{"compound": "Rh4TiMg3", "space_group": "P4/mmm", "method": "MS1", "heat of formation [eV per atom]": -0.70}
{"compound": "In2GeTe", "space_group": "I-42d", "method": "BLYP", "remark": "doubtful: it includes the strain energy of another functional's geometry", "heat of formation [eV per atom]": -0.20}
{"compound": "ZnCu3", "space_group": "Pmm2", "experimental value": "ZnCu3 (phase not stated): formation enthalpy -30.1 kJ/mol, or -0.0781 eV/atom (298 K)", "method": "revTPSS", "remark": "doubtful: it includes the strain energy of another functional's geometry", "heat of formation [eV per atom]": -0.06}
{"compound": "In2YLa3Se3S3", "space_group": "Cm", "method": "HSE06", "heat of formation [eV per atom]": -1.69}
{"compound": "MoNi5", "space_group": "Cmmm", "method": "OFR2", "remark": "doubtful: it includes the strain energy of another functional's geometry", "heat of formation [eV per atom]": -0.04}
{"compound": "PtLa4", "space_group": "P2/m", "method": "GAM", "heat of formation [eV per atom]": -0.27}
{"compound": "Zr2GaP", "space_group": "Cmcm", "method": "r2SCAN+SOC", "remark": "doubtful: it includes the strain energy of another functional's geometry", "heat of formation [eV per atom]": -1.15}
{"compound": "lithium monosilicide (LiSi)", "space_group": "P3m1", "experimental value": "LiSi (I41/a): formation enthalpy -36.61 kJ/mol (powder, 298 K)", "method": "r2SCAN+D4", "heat of formation [eV per atom]": -0.08}